First-principles data

Within HSE, Sn$_{4}$S$_{7}$Se (P3m1, trigonal) is found to have a computed bandgap energy of 1.26 eV.
Within RPBE, TiSiO$_{4}$ (F-43m, cubic) is found to have a computed bandgap energy of 4.05 eV.
NiCu$_{2}$Zn (P4/mmm, tetragonal) (+1% (001) biaxial strain) was studied in r²SCAN, where its computed bandgap energy equals 0.00 eV.
Within GGA-PBEsol, IrPtSi2 (Pmc21) is found to have a computed bandgap energy of 0.00 eV.
M'-LuTaO$_{4}$ was studied in r²SCAN, where its computed bandgap energy equals 4.55 eV.
MgZnF$_{4}$ (I4$_{1}$/amd, tetragonal) was studied in GGA-PBE, where its computed bandgap energy equals 4.33 eV.
Within LDA, Sn$_{3}$MgO$_{4}$ (P4mm, tetragonal) is found to have a computed bandgap energy of 0.41 eV.
Within TPSS, SrZrO$_{2}$ (R3m, rhombohedral) is found to have a computed bandgap energy of 0.36 eV.
SC16 GaAs (Pa-3, cubic) (P = 1 GPa) was studied in GGA-PBEsol, where its computed bandgap energy equals 0.00 eV. Experimentally, GaAs (F-43m) at ambient pressure has a band gap of 1.42 eV (298 K, direct).
Al$_{2}$O$_{3}$ (R-3, rhombohedral) was studied in GW (G0W0 from PBEsol), where its computed bandgap energy equals 8.62 eV. Experiment gives Al2O3 (R-3c) a band gap of 9.6 eV (XPS valence edge plus core-level electron energy loss onset).
Within r²SCAN, MnNbSi2 (P21) is found to have a computed bandgap energy of 0.00 eV.
Within rev-vdW-DF2, ScNbN$_{2}$I$_{2}$ (P-6m2, hexagonal) is found to have a computed bandgap energy of 0.00 eV.
TiVO$_{4}$ (I-4m2, tetragonal) (+2% (110) biaxial strain) was studied in r²SCAN, where its computed bandgap energy equals 0.00 eV.
TaNbO$_{5}$ (Pm, monoclinic) (under biaxial strain of +2% in the (010) plane, other dimensions fixed) was studied in HSE06@PBE, where its computed bandgap energy equals 3.84 eV.
SrGeMoO$_{6}$ (P312, trigonal) was studied in HSE06@PBE, where its computed bandgap energy equals 3.67 eV.
TaO$_{2}$F (P4/mmm, tetragonal) (uniaxially strained by -2.4% along [001]) was studied in HSE06@PBE, where its computed bandgap energy equals 3.34 eV. Measurements on unstrained TaO2F (Pm-3m) find an optical gap of 4.1 eV (powder, diffuse reflectance).